First-principles data

RPBE on r2SCAN geometries predicts that Al on Pd's site in amorphous Pd80Si20 (mean over sites) (remark: the same calculation in r2SCAN missed its lab check; a learned potential made the glass; some hops end in hardly any well; some hops differ from the host atom's; sites were chosen for an easy hop of the host's atom) has an activation energy of the vacancy hop relative to Pd's own (barrier difference less binding) of -0.07 eV.
r2SCAN+rVV10//rev-vdW-DF2 predicts that the reaction hfac* + HI* → Hhfac* + I* on Ir(111) (Hhfac: hexafluoroacetylacetone (enol), hfac: hexafluoroacetylacetonate) (remark: the same calculation in rev-vdW-DF2 missed its lab check) has an activation barrier from the separately adsorbed reactants of 0.11 eV.
HSE06-D3(BJ)//r2SCAN+rVV10 predicts that the etch step (*Si)2(*SiH)SiH + CF2(g) → (*Si)(*SiH)SiH-CF2-*Si (CF2 inserting into the Si-Si back bond) on Si(100)-(2×1), with one H on each dimer atom (1.18 nm² cell) (remark: r2SCAN+rVV10 missed its lab check on barriers) has an activation barrier (from the adsorbed state) of 0.37 eV, a transition-state energy (relative to the separated reactants) of 0.19 eV, a reverse barrier of 1.87 eV and an overall barrier (largest rise from any state to a later one) of 0.37 eV.
HSE06 predicts that a Si dangling bond (backed by two Si and one O) with added H near the interface of SiO2 on Si(001) (model 3) (depth in Si = 0.8 Å, relative to interface 2) (remark: one site in one model; a lower structure may be missing; this method missed its lab check) has a binding energy (positive if bound) relative to interstitial H 8.3 Å into the Si (Fermi level at the VBM of Si) of 1.40 eV, a binding energy (positive if bound) relative to interstitial H 8.3 Å into the Si (Fermi level at mid-gap of Si) of 2.51 eV and a binding energy (positive if bound) relative to interstitial H 8.3 Å into the Si (Fermi level at the CBM of Si) of 2.34 eV.
r2SCAN gives an In atom (bonded to 4 O and 1 H; to 5 O without the defect; 1.92 Å from the defect) at an O vacancy holding one H (charge -1; as H on metal; the missing O was bonded to 3 In and 1 Ga; nearest metals Zn at 1.4 Å, In at 1.8 Å, In at 2.3 Å, Ga at 3.0 Å and Ga at 3.5 Å) in reduced-density amorphous InGaZnO₄ (ρ = 5.53 g cm⁻³) (remark: such values missed their lab check, which had only other elements; a learned potential made the glass; metals trap two of the electrons, and in HSE06 such forms are almost never as stable as charge +1; includes a lasting rearrangement of the glass; the sign means little, as η is near 1) a quadrupole coupling C_Q of ¹¹⁵In of 235 MHz and a field-gradient asymmetry η of 0.92.
HSE06 predicts that a vacancy on the nitrogen sublattice in beta-N₄Si₃ (P6₃/m) (charge -2, spin 1/2, on the N site with 3 Si at a mean 1.74 Å, about Cs symmetry, nucleus: N with 3 Si at 1.71 to 1.82 Å, 3.79 Å from the atom with the most spin, mean of 2 alike) has a net p spin on the atom (in its PAW sphere) of 0.019 electrons.
ωB97M-V//PBE0-D3(BJ) gives the gas-phase reaction LaCp2I → LaCp2 + I (remark: not checked against measurements) a bond dissociation enthalpy at 298 K of 393.9 kJ/mol, a Gibbs energy of reaction at 298 K and 1 bar of 362 kJ/mol, a Gibbs energy of reaction at 500 K and 1 bar of 339 kJ/mol and a Gibbs energy of reaction at 700 K and 1 bar of 315 kJ/mol.
r2SCAN+rVV10 predicts that the reaction pyridine → C5H4N* + H* (by C-H scission, with the H going to the surface's N) on bare TiN(100) slab (surface cell area 1.16 nm²) (remark: its electronic state is in doubt) has a length of the new H-N bond in the product of 1.03 Å.
HSE06 on r2SCAN+rVV10 geometries gives polar orthorhombic (Pca21) HfO2 with Al on 6.25% of the cation sites and compensating vacancies on 1.56% of the O sites (clamped to the polar phase's (001) plane at +1% biaxial strain, in its own lowest orientation, one quasi-random Hf30Al2O63 cell) (remark: not checked against measurements) a highest filled level relative to the polar Pca21 film's (aligned at the anions) of -0.01 eV and a lowest empty level relative to the polar Pca21 film's (aligned at the anions) of 0.01 eV.
As measured, BNb (Cmcm) has a = 3.296, b = 8.722, c = 3.165 Å (polycrystal, 295 K, powder X-ray diffraction, on the paper's own axes). RPBE gives CrB-type BNb (c < a < b setting) a lattice constant a of 3.319 Å, a lattice constant b of 8.797 Å and a lattice constant c of 3.186 Å.
LC-ωPBE + transition-state theory with a kT/h prefactor predicts that an N dangling bond (backed by two Si) near the interface of Si3N4 on Si(001) (1.6 Å into the amorphous Si3N4 from interface 1, total charge 0, reaction: N• + H2 → N-H + H) (remark: one path at one site in one model; the dangling bond's spin starts on another atom; the bonds that change differ from those named; not checked against measurements) has a log10 of the zero-point-corrected forward rate per second (at 125 °C) of -3.6, a log10 of the zero-point-corrected forward rate per second (at 400 °C) of 3.4, a log10 of the zero-point-corrected reverse rate per second (at 125 °C) of -0.9 and a log10 of the zero-point-corrected reverse rate per second (at 400 °C) of 5.0.
r2SCAN+rVV10 gives a free-standing (1̄11) slab of monoclinic (P21/c) HfO₂ with 5 cation layers (5 H₂O adsorbed on each surface per 44 Å² cell) (remark: not checked against measurements; some molecules are loosely bound and turn easily; sensitive to the arrangement of H; the k-mesh can miss a band edge) an electron affinity (from the bulk band edge, mean of both faces) of 1.99 eV.
r2SCAN-D4//ωB97X-D3(BJ) predicts that gaseous ReBr4 (name: rhenium tetrabromide) has an electronic energy of the doublet relative to the quartet of 0.23 eV.
HSE06 gives cobalt on the boron site in cubic AsB (F4̄3m) (ground-state structure at each charge state q) (remark: not checked against measurements) a transition level above the valence band top at a hydrostatic volume change of -1.5% (0/-1) of 0.357 eV, a transition level above the valence band top at a hydrostatic volume change of +1.5% (0/-1) of 0.327 eV, a transition level above the valence band top at -2% biaxial strain in the (001) plane in the most favourable orientation (0/-1) of 0.366 eV, a transition level above the valence band top at +2% biaxial strain in the (001) plane in the most favourable orientation (0/-1) of 0.280 eV and a transition level above the valence band top at +1% strain under uniaxial stress along [110] in the most favourable orientation (0/-1) of 0.328 eV.
transition-state theory on HSE06-D3(BJ)//r2SCAN+rVV10 gives the reaction O-HfCl3* + N2H4 → O-HfCl2(NHNH2)* + HCl (co-reactant's ligand exchange; following O-H* + HfCl4 → O-HfCl3* + HCl; the grafted Hf is bonded to one O and one OH of the surface) on α-cristobalite SiO2(101) with 4.9 single silanols per nm² (1.63 nm² cell) (remark: r2SCAN+rVV10 missed its lab check on barriers; the products lie above the transition state; the saddle may be that of another motion) a log10 of the rate of crossing the barrier in s⁻¹ (from the gas at 1 Torr, per free site, 300 °C) of 0.6, a log10 of the rate of crossing the barrier in s⁻¹ (from the gas at 1 Torr, per free site, 400 °C) of 0.7, a log10 of the rate constant of crossing the barrier in s⁻¹ (from the adsorbed state, 100 °C) of -5.2, a log10 of the rate constant of crossing the barrier in s⁻¹ (from the adsorbed state, 200 °C) of -1.2, a log10 of the rate constant of crossing the barrier in s⁻¹ (from the adsorbed state, 300 °C) of 1.5 and a log10 of the rate constant of crossing the barrier in s⁻¹ (from the adsorbed state, 400 °C) of 3.3.
ωB97X-D3(BJ) predicts that gaseous Hf(NEt2)2 (name: bis(diethylamido)hafnium) has a Hf-N distance (center to ligand) of 2.046 Å and a N-Hf-N angle of 128 degrees.
LDA predicts that SrTiO₃ (perovskite) with vacancy concentrations of 1/8 V_Ti and 2/8 V_O per formula unit (zero-stress geometry in P1, lowest-energy atomic arrangement found, axes chosen so that a_pc ≤ b_pc ≤ c_pc) (remark: not checked against measurements; omits the quantum motion that keeps real SrTiO3 non-polar; includes local shifts around the defects) has a mean polar displacement of Ti along a of 0.037 Å, a mean polar displacement of Ti along b of 0.061 Å and a mean polar displacement of Ti along c of 0.020 Å.
PBE0-D3(BJ)//ωB97X-D3(BJ) gives the gas-phase dissociative ionization e⁻ + Mg(iPr)Cl → MgCl⁺ + iPr + 2 e⁻ (remark: not checked against measurements) a thermochemical threshold energy at 0 K of 9.81 eV.
PBE0-D3(BJ) predicts that the gas-phase reaction SiMe3(NEtMe) → SiMe3(NHMe) + C2H4 (remark: not checked against measurements) has an activation enthalpy at 298 K (one step) of 269.0 kJ/mol and an activation entropy at 298 K and 1 bar (one step) of -4 J/(mol K).
HSE06 predicts that migration of the Fe_Ga–V_Ga pair in wurtzite GaN (P6₃mc) (path: the lowest for long-range travel within one plane, charge -3) (remark: a rival form or path lies close; the supercell may bias an open shell's anisotropy; not checked against measurements) has a lowest principal value of the saddle's elastic dipole less the ground state's orientation average (positive if it expands the crystal) of -12.6 eV, a middle principal value of the saddle's elastic dipole less the ground state's orientation average (positive if it expands the crystal) of -2.2 eV and a highest principal value of the saddle's elastic dipole less the ground state's orientation average (positive if it expands the crystal) of 3.7 eV.
r2SCAN predicts that a near-interface N dangling bond back-bonded to two Si and one Ga for Si₃N₄ on polar GaN faces (1.3 Å into the amorphous Si3N4 from interface 1, the Ga face, (0001), of GaN against Si3N4, total charge 0, reaction: N• + H2 → N-H + H) (remark: one path at one site in one model; the start was held apart, and is no minimum; the H2 is bound to the site; the released atom ends up bonded, not free; a doubtful saddle; no saddle lies above both ends; only H's modes are counted; not checked against measurements) has a zero-point correction to the forward barrier (with hydrogen) of 0.000 eV, a zero-point correction to the forward barrier (with deuterium) of 0.000 eV, a zero-point correction to the reverse barrier (with hydrogen) of -0.114 eV, a zero-point correction to the reverse barrier (with deuterium) of -0.081 eV, a zero-point correction to the reaction energy (with hydrogen) of 0.114 eV and a zero-point correction to the reaction energy (with deuterium) of 0.081 eV.
r2SCAN+rVV10//rev-vdW-DF2 predicts that the surface reaction C₂H₅_ads → CH₃_ads + CH₂_ads on Al₃Ta(110), Al termination (remark: the same calculation in rev-vdW-DF2 missed its lab check) has an activation barrier from the adsorbed reactant of 2.07 eV.
PBEsol gives polar orthorhombic (Pca21) ZrO2 with Sc on 6.25% of the cation sites and compensating vacancies on 1.56% of the O sites ((111) film at +1% biaxial strain, one quasi-random Zr30Sc2O63 cell) (remark: not checked against measurements) a mean static permittivity (at fixed strain) of 27.6, a static permittivity normal to the film (at fixed strain) of 26.7, a mean optical permittivity of 5.45, a static permittivity along the long axis a (at fixed strain) of 23.0, a static permittivity along b (at fixed strain) of 29.5 and a static permittivity along the polar axis c (at fixed strain) of 30.4.
r2SCAN-D4//ωB97X-D3(BJ) predicts that the gas-phase dissociative electron attachment e⁻ + GaCl(NMe3) → Ga(NMe3) + Cl⁻ (remark: not checked against measurements) has a thermochemical threshold energy at 0 K of 1.26 eV.